Simulation summary

Task: estimate the r2SCAN+D4 result for orthorhombic BiSbSe3 (Pnma, #62).
Answer: mean atomic volume 28.3 Å3/atom

Task: estimate the DFT-HSE06 result for Ba4Ti4Ge5O22 (C2/m, #12).
Answer: mean atomic volume 13.3 Å3/atom

Task: estimate the DFT-r2SCAN result for Sn5O6 (P2_1, #4).
Answer: mean atomic volume 18.6 Å3/atom

Q: What does DFT-r2SCAN give for TaNbIr (Cmm2)?
A: The mean atomic volume is 16.6 Å3/atom.

Task: estimate the r2SCAN+rVV10 result for Ga3AsS3 (Pmn2_1, #31).
Answer: mean atomic volume 21.6 Å3/atom

Task: estimate the DFT (LDA) result for ZrNi4As2 (P4_2/mnm, #136).
Answer: mean atomic volume 12.6 Å3/atom

Q: What does DFT-r2SCAN give for PbPdTe2F2 (R-3m, #166)?
A: The mean atomic volume is 23.4 Å3/atom.

Q: What does r2SCAN+D4 give for TiNbTe4 (Cmcm)?
A: The mean atomic volume is 27.7 Å3/atom.

Q: What does HSE06+D3 give for BSBr (Pca2_1, #29)?
A: The mean atomic volume is 18.9 Å3/atom.
When BSBr (P21/c) is measured, the volume is 26.09 Å³/atom (diffraction).

Task: estimate the r2SCAN+U result for Cr3Sb5O16 (C2/c, #15).
Answer: mean atomic volume 11.4 Å3/atom

Task: estimate the DFT-HSE06 result for β-trisilicon tetranitride.
Answer: mean atomic volume 10.4 Å3/atom
In experiments on it, the volume is 10.42 Å³/atom (diffraction).

Task: estimate the r2SCAN+rVV10 result for PbZrI6 (P-31c, #163).
Answer: mean atomic volume 41.8 Å3/atom

Task: estimate the DFT-r2SCAN result for CsPt2Sn (Pmmn).
Answer: mean atomic volume 30.0 Å3/atom

Q: What does DFT-r2SCAN give for CrFe2Co4Pt9 (P4/mmm, #123)?
A: The mean atomic volume is 13.9 Å3/atom.

Task: estimate the DFT-r2SCAN result for MgCd2O3 (P-3m1).
Answer: mean atomic volume 11.8 Å3/atom

Q: What does DFT-r2SCAN give for SrPd2As2 (I4/mmm)?
A: The mean atomic volume is 19.9 Å3/atom.

Task: estimate the DFT-r2SCAN result for Li31Zr16N31 (P3m1, #156).
Answer: mean atomic volume 10.4 Å3/atom

Q: What does DFT-r2SCAN give for TaZnGa2 (Cmmm)?
A: The mean atomic volume is 15.7 Å3/atom.

Q: What does DFT-r2SCAN give for WC-type osmium monoboride?
A: The mean atomic volume is 10.3 Å3/atom.

Q: What does DFT-r2SCAN give for Y5Ni9Ga3 (P3m1, #156)?
A: The mean atomic volume is 16.3 Å3/atom.

Q: What does DFT-r2SCAN give for Sm2BiSb (P63/mmc)?
A: The mean atomic volume is 32.9 Å3/atom.

Q: What does DFT-r2SCAN give for Hf15SnGe16 (Cm, #8)?
A: The mean atomic volume is 18.5 Å3/atom.

Task: estimate the r2SCAN+rVV10 result for Ca2Y2HfSi3O13 (P-1, #2).
Answer: mean atomic volume 11.8 Å3/atom

Task: estimate the DFT-r2SCAN result for LaAu2Ge2 (I4/mmm, #139).
Answer: mean atomic volume 20.9 Å3/atom